Calculated properties

EAM (force field) predicts that orthorhombic Ni7Ag [Fmm2] has a bulk modulus B of 137 GPa.

r2SCAN meta-GGA predicts that rhombohedral Y3As2 [R-3m] has an atomic volume of 28.0 Å³/atom.

r²SCAN+rVV10 gives monoclinic TaPt5 [C2/m] a DOS within ~0.2 eV of EF of 0.612 states/eV per atom.

DFT (PBEsol) predicts that tetragonal PtAlIn [P4/nmm] (+2.25% [100] uniaxial strain) has a DOS within ~0.2 eV of EF of 0.388 states/eV per atom and a uniaxial stress (tension positive) of 2.311 GPa.

r2SCAN meta-GGA predicts that monoclinic Ta2InSe2S2 [Cc] (Cc site ordering, fraction of unlike pairs = 57%) has an atomic volume of 23.9 Å³/atom.

SevenNet-l3i5 (machine-learned potential) predicts that orthorhombic HfIrNiSi2 [Cccm] has an atomic volume of 14.7 Å³/atom.

DFT (PBEsol) gives Cd5S3Se2 [Immm] an atomic volume of 20.6 Å³/atom.

SevenNet-0+D3(BJ) (machine-learned potential) predicts that Ne [Im-3m] has an atomic volume of 20.7 Å³/atom.

r2SCAN meta-GGA gives hexagonal CaAl2P2 [P6_3/mmc] a me* of 0.35 m_e.

HSE06 hybrid DFT predicts that Mg3Hg2Se5 [I-4m2] (+1.5% biaxial strain in the (001) plane) has a calculated band gap of 1.45 eV.

DFT-LDA gives tetragonal Mg4Pt3Cd [P4/mmm] a calculated band gap of 0.00 eV.

MS1 gives V3PdCu [I4mm] a DOS within ~0.2 eV of EF of 0.805 states/eV per atom.

SCAN predicts that hexagonal ScAgGa [P-62m] has a DOS within ~0.2 eV of EF of 0.334 states/eV per atom.

rVV10 predicts that triclinic CH8N4O4S [P-1] (remark: doubtful: the cell isn't fully relaxed) has an atomic volume of 8.9 Å³/atom.

PBEsol+SOC gives tetragonal UPtGa5 [P4/mmm] (remark: not the ground state; doubtful) a maximum site-projected spin moment of 0.629 μB. Experiment gives it an ordered moment of 0.24 μB (for U, neutron diffraction).

PET-OMat-S (machine-learned potential) predicts that monoclinic Sb4SSe5 [C2/m] has a bulk modulus B of 24 GPa.